* zirconium diselenide (ZrSe2) in Fm-3m: DFT-PBE volumetric mass density 5.758 g/cm³, nearest-neighbor distance averaged over all atoms 2.858 Å, a-axis lattice constant 6.599 Å, average Se-site bond length (4 nearest neighbors) 2.858 Å [observed: ZrSe2 (hexagonal, P-3m1): density 5.48 g/cm³]
* cadmium telluride (CdTe): Stillinger-Weber (force field) mean atomic volume 34.4 Å^3/atom [observed: volume 34.01 Å³/atom (diffraction)]
* MoReS4, sheet, +0.8% biaxial strain in its plane: PW91+SOC WF 4.57 eV
* marcasite-type iron diselenide in Pnnm: DFT-PBEsol (remark: without LO-TO splitting) highest phonon wavenumber at q = 0 (without LO–TO splitting) 327 1/cm
* willemite-II silicon nitride: PBE+D3(BJ) (remark: doubtful: it includes the strain energy of another functional's geometry) ΔE relative to Fd-3m -6.22 meV/atom
* CdScInO4 in R3m, +1.5% uniaxial strain along [0001]: SevenNet-0 (machine-learned potential) mean atomic volume 14.3 Å^3/atom
* anti-Ruddlesden-Popper Ca4Sb2O in I4/mmm, on the lattice of Ca4Bi2O: r2SCAN+rVV10 bulk modulus 48 GPa
* hexagonal close-packed aluminum: revPBE density of states within about 0.2 eV of the Fermi energy 0.426 states/eV per atom, average Fermi velocity 14.67 10⁵ m/s
* O3-NaScO2 in R-3m: PET-MAD-S 1.6+D3(BJ) (machine-learned potential) mean atomic volume 11.4 Å^3/atom [observed: volume 11.77 Å³/atom (diffraction)]
* Ta3Nb3V2N8 in P3m1: DFT-r2SCAN calculated band-gap energy 0.00 eV
* Ba2ZrTiO6 in P4/mmm, +3% uniaxial strain along [110], other dimensions held: PET-MAD-S 1.6 (machine-learned potential) energy relative to the unstrained structure 10.81 meV/atom, uniaxial stress (tension positive) 7.936 GPa
* Hf2TiGeO8 in P2, -1.5% uniaxial strain along [001]: DFT-PBEsol (remark: doubtful) harmonic mean of the directional hole effective masses 2.390 m0
* ZnIn2PbO6 in P-6m2: DFT-r2SCAN density of states within about 0.2 eV of the Fermi energy 0.165 states/eV per atom
* HgS in Cmcm: DFT-r2SCAN density of states within about 0.4 eV of the Fermi energy 0.317 states/eV per atom
* TaNbSe2S2I4, sheet, +3% uniaxial strain in its plane, at right angles to a shortest lattice vector: HSE06@PBE VBM depth below vacuum 5.41 eV
* thortveitite-type indium disilicate, +1% biaxial strain in the (001) plane: DFT-PBEsol a-axis lattice constant 6.700 Å, b-axis lattice constant 8.745 Å, c lattice constant 4.687 Å, volumetric mass density 4.938 g/cm³, nearest-neighbor distance averaged over all atoms 1.727 Å, shortest Si–X distance (X in the first shell) 1.623 Å [observed: In2Si2O7 (C2/m): a = 6.626, b = 8.604, c = 4.707 Å (single crystal, 300 K, single-crystal X-ray diffraction, on the paper's own axes); unstrained In2Si2O7 (C2/m): density 5112 kg/m³]
* Cd3STe2 in I4/mmm: MACE-MPA-0 (machine-learned potential) enthalpy of formation -0.34 eV per atom
* PbSi7C8 in P3m1, at 5 GPa: GFN1-xTB (tight binding) lowest zone-center optical phonon frequency (negative if imaginary) 59.38 1/cm
* TiGe in P63/mmc: PET-MAD-S 1.6 (machine-learned potential) mean atomic volume 21.8 Å^3/atom
* IrCuAl in Fmmm, on the lattice of CoCuAl: DFT-PBEsol density of states within about 0.2 eV of the Fermi energy 0.534 states/eV per atom
* NiHfO3 in R3c: DFT-r2SCAN volumetric mass density 8.550 g/cm³, nearest-neighbor distance averaged over all atoms 2.029 Å, a-axis lattice constant 5.185 Å, c lattice constant 14.27 Å, average Hf-site bond length (6 nearest neighbors) 2.086 Å
* IrCoAl2 in P4/mmm, +1.6% uniaxial strain along [100]: DFT-PBEsol c lattice constant 5.766 Å, volumetric mass density 10.18 g/cm³, nearest-neighbor distance averaged over all atoms 2.505 Å, shortest Al–X distance (X in the first shell) 2.480 Å, d_max from Al to its first coordination shell 3.059 Å, average strain perpendicular to the loading direction -0.451 %
* Al5P3As2 in I-4m2, -2.25% biaxial strain in the (110) plane: GFN1-xTB (tight binding) mean atomic volume 21.0 Å^3/atom
* NiAuIn in P3m1: SevenNet-l3i5 (machine-learned potential) mean atomic volume 17.2 Å^3/atom
* NbW7 in Cmmm: MACE-MPA-0 (machine-learned potential) enthalpy of formation -0.03 eV per atom
* Cd2SSe in P3m1, +2.25% biaxial strain in the (11-20) plane, other dimensions held: DFT-PBEsol calculated band-gap energy 0.48 eV
* isoferroplatinum (Pt3Fe): DFT-PBE (remark: not the ground state) density of states within about 0.2 eV of the Fermi energy 1.097 states/eV per atom, average Fermi velocity 3.006 10⁵ m/s, spin polarization around the Fermi energy -38.62 %, G_Hill 87.58 GPa, modulus of elasticity (Hill average) 232.9 GPa, c11 316.5 GPa
* gallium nitride (GaN) in P6_3/mmc: PET-OMAD-S (machine-learned potential) energy relative to zinc blende 565.7 meV/atom
* NaLiSb2F12 in R-3m: DFT-PBE volumetric mass density 3.010 g/cm³, nearest-neighbor distance averaged over all atoms 1.951 Å, a-axis lattice constant 5.752 Å, c lattice constant 28.96 Å, average Sb-site bond length (6 nearest neighbors) 1.917 Å
* nickel trialuminide (NiAl3) in R-3m, -0.75% uniaxial strain along [0001]: DFT-PBE a-axis lattice constant 2.871 Å, c lattice constant 24.45 Å, volumetric mass density 3.985 g/cm³, nearest-neighbor distance averaged over all atoms 2.546 Å, shortest Al–X distance (X in the first shell) 2.461 Å, d_max from Al to its first coordination shell 2.871 Å [observed: unstrained NiAl3 (Pnma): density 4 g/cm³]
* tin disulfide (SnS2), ultrathin sheet, +4% uniaxial strain along a shortest lattice vector: r2SCAN+D3(BJ) energy relative to the unstrained structure 13.03 meV/atom, uniaxial stress as force per unit width (positive for tension) 2.569 N/m
* MgSnH3 in Cmcm, on the lattice of MgTiH3: DFT (LDA) density of states within about 0.2 eV of the Fermi energy 0.221 states/eV per atom